Within DFT (PBEsol), Ti6InGa in Pm-3 is found to have a calculated band gap of 0.00 eV.
AgVMoO5(TeO3) in P21/c was studied in hybrid DFT (HSE06), where its calculated band gap equals 3.90 eV.
ScNi2P2 in P-3m1 was studied in DFT (r2SCAN), where its calculated band gap equals 0.00 eV.
tricalcium phosphate in P21/c, #14 was studied in DD-r²SCANH, where its calculated band gap equals 9.06 eV.
Within hybrid DFT (HSE06), KNa5Ba3O6 in P21/m is found to have a calculated band gap of 4.09 eV.
Within r²SCAN+rVV10, Cs5 Cu1 S6 Se6 Y6 in P321, #150 is found to have a calculated band gap of 1.58 eV.
Within hybrid DFT (HSE06), Bi2 O2 Sr5 in Ima2, #46 is found to have a calculated band gap of 1.55 eV.
In2 N5 Sc6 in P63/mmc, #194 was studied in DFT (r2SCAN), where its calculated band gap equals 0.00 eV.
Within DFT (r2SCAN), LiMg2AlS4 in Pmn21 is found to have a calculated band gap of 4.54 eV.
F7 Ga1 Mg2 in P42/mnm, #136 was studied in hybrid DFT (HSE06), where its calculated band gap equals 8.50 eV.
Ca1 Ge4 O9 in P321, #150 was studied in DFT (r2SCAN), where its calculated band gap equals 3.96 eV.
Within hybrid DFT (HSE06), Cd1 Ge1 In2 P4 in Pmn21, #31 is found to have a calculated band gap of 1.63 eV.
Within DFT (r2SCAN), Ba4 N1 O13 Ti6 in Fmm2, #42 is found to have a calculated band gap of 0.00 eV.
In the lab, In0.5Ga0.5N (alloy, wurtzite, P63mc) shows a band gap of 1.75 eV (film, 295 K, optical absorption). Within hybrid DFT (HSE06), Ga1 In1 N2 in C222, #21 is found to have a calculated band gap of 1.15 eV.
OsBeSi in I4mm was studied in hybrid DFT (HSE06), where its calculated band gap equals 1.17 eV.
Ba8 Ir1 O64 Se8 V15 in Pm, #6 was studied in hybrid DFT (HSE06), where its calculated band gap equals 1.94 eV.
Within DFT (r2SCAN), O64 Po1 Sn7 Zr24 in P-43m, #215 is found to have a calculated band gap of 3.57 eV.
Al1 Ca1 Li1 Sb1 Se2 Sr1 in R-3m, #166 was studied in hybrid DFT (HSE06), where its calculated band gap equals 1.42 eV.
Within hybrid DFT (HSE06), Ba1 H3 La1 O1 in P4/nmm, #129 is found to have a calculated band gap of 2.32 eV.
Bi1 Cu3 Mg2 O6 in C2/m, #12 was studied in hybrid DFT (HSE06), where its calculated band gap equals 1.30 eV.
F2 O1 Sn1 in Pnma, #62 was studied in DD-RSH-CAM with spin-orbit coupling, where its calculated band gap equals 7.03 eV.
La1 Te2 Tl1 in R-3m, #166 (start: r²SCAN) was studied in GW (G0W0@r²SCAN), where its calculated band gap equals 1.54 eV.
Mg15 Se11 Te4 in P3m1, #156 was studied in DD-r²SCANH with spin-orbit coupling, where its calculated band gap equals 2.62 eV.
Within DFT (r2SCAN), Pt2Ge in I4/mmm is found to have a calculated band gap of 0.00 eV.
CuV13Mo14O77 in R3 was studied in r²SCAN+rVV10, where its calculated band gap equals 0.29 eV.
Within hybrid DFT (HSE06), Nb4 O11 in P1, #1 is found to have a calculated band gap of 3.21 eV.
Within DFT (r2SCAN), Bi1 Cu4 Na2 O8 in Ibam, #72 is found to have a calculated band gap of 0.00 eV.
Measurements on In2O3 (Ia-3) find a band gap of 2.8 eV (cubic, direct). c-indium oxide was studied in hybrid DFT (HSE06), where its calculated band gap equals 2.60 eV.
Within r²SCANh, O32 Pd1 Sn8 Zn15 in C2/m, #12 is found to have a calculated band gap of 1.23 eV.
Cu1 Rb1 S3 Si1 in C2/c, #15 was studied in r²SCAN+rVV10, where its calculated band gap equals 0.84 eV.
Ag5 Cr1 F8 in P21/c, #14 was studied in DFT (r2SCAN), where its calculated band gap equals 0.81 eV.
Within hybrid DFT (HSE06), Al3 Br2 Li2 Na1 Sb2 Te2 in P-4m2, #115 is found to have a calculated band gap of 2.17 eV.